Computed values

## intermetallic AuAg₂ (Immm, #71)
EAM (force field) results
average volume per atom: 17 A^3/atom

## intermetallic Ca₄Sn₆AlZn (P1, #1)
r2SCAN results
average volume per atom: 26 A^3/atom

## cinnabar (HgS) (P3₂21, #154)
PET-MAD-S 1.6+D3(BJ) (machine-learned potential) results
average volume per atom: 24 A^3/atom
experimental value: volume 23.55 Å³/atom (diffraction)

## strontium hafnium oxide SrHfO₃ (Imma, #74)
PET-OMat-S (machine-learned potential) results
average volume per atom: 14 A^3/atom

## MgCd3Se4 (R3m)
r2SCAN results
average volume per atom: 28 A^3/atom

## francium cesium rhodium fluoride FrCsRhF₅ (Pmmm, #47)
rMS-RPBEl results
average volume per atom: 25 A^3/atom

## calcium silver gold phosphide Ca₂AgAuP₂ (C2/m, #12)
PBEsol results
average volume per atom: 20 A^3/atom

## AlIn3P2AsSb (P1)
HSE06 results
average volume per atom: 27 A^3/atom

## intermetallic LaPdAuAg (R3m, #160)
SevenNet-l3i5 (machine-learned potential) results
average volume per atom: 23 A^3/atom

## intermetallic NbMo₃Pd₈ (C2/m, #12)
r2SCAN results
average volume per atom: 15 A^3/atom

## B₄N₂AsP (Pm, #6), at 4.5 gigapascals
r2SCAN results
average volume per atom: 9 A^3/atom

## potassium sodium mercury arsenide K₂Na₂HgAs₂ (R3̄m, #166)
PBEsol+SOC results
average volume per atom: 33 A^3/atom

## Y2Sc6C (Fm-3m)
PBEsol results
average volume per atom: 23 A^3/atom

## intermetallic Ta₂CoAl₃ (R3̄m, #166), at 5 gigapascals
HSE06 results
average volume per atom: 14 A^3/atom

## pyrochlore Ca₂Ta₂O₇, at 7.5 gigapascals
GAM results
average volume per atom: 13 A^3/atom
experimental value: Ca2Ta2O7 (Fd-3m) at ambient pressure: volume 12.67 Å³/atom (diffraction)

## In₃Al₂N₂P₃ (R3m, #160), +2.4% [11̄00] uniaxial strain
PBEsol results
average volume per atom: 19 A^3/atom

## cubic CaFeO₃
PET-OMat-S (machine-learned potential) results
average volume per atom: 11 A^3/atom

## MgSeO₄ (I4̄, #82)
r2SCAN results
average volume per atom: 19 A^3/atom

## B2 CoGa
PBEsol results
average volume per atom: 12 A^3/atom
experimental value: volume 11.92 Å³/atom (diffraction)

## YFI₂ (P6₃/mmc, #194)
HSE06+D3 results
average volume per atom: 29 A^3/atom

## niobium zirconium titanium nitride NbZrTi₂N₄ (Pmm2, #25)
PBEsol results
average volume per atom: 10 A^3/atom

## Pt2AgGa (P4/mmm)
mBEEF results
average volume per atom: 15 A^3/atom

## intermetallic RuCoAl (Cmcm, #63), +1.6% equibiaxial strain in (001)
r²SCAN+rVV10 results
average volume per atom: 13 A^3/atom

## lead zinc selenide PbZn₃Se₄ (P4̄3m, #215)
TM results
average volume per atom: 26 A^3/atom

## SrRhZn (P4/nmm)
PET-MAD-S 1.6 (machine-learned potential) results
average volume per atom: 22 A^3/atom

## TlPS₂Se₂ (P1, #1)
LDA results
average volume per atom: 25 A^3/atom

## bismuth tin antimonide Bi₂Sn₃Sb₆ (R3m, #160)
SevenNet-l3i5 (machine-learned potential) results
average volume per atom: 32 A^3/atom

## Cu₂HgSnS₃Te (Cm, #8)
PET-MAD-S 1.6 (machine-learned potential) results
average volume per atom: 23 A^3/atom

## In₂SnSi₃O₁₁ (P1, #1)
rVV10 results
average volume per atom: 15 A^3/atom

## BaGe3Si (I4mm)
MS0 results
average volume per atom: 24 A^3/atom

## Li2SnO3 (Cmmm)
LDA results
average volume per atom: 10 A^3/atom

## Hf3TiN4 (Pmmm)
r²SCAN+rVV10 results
average volume per atom: 11 A^3/atom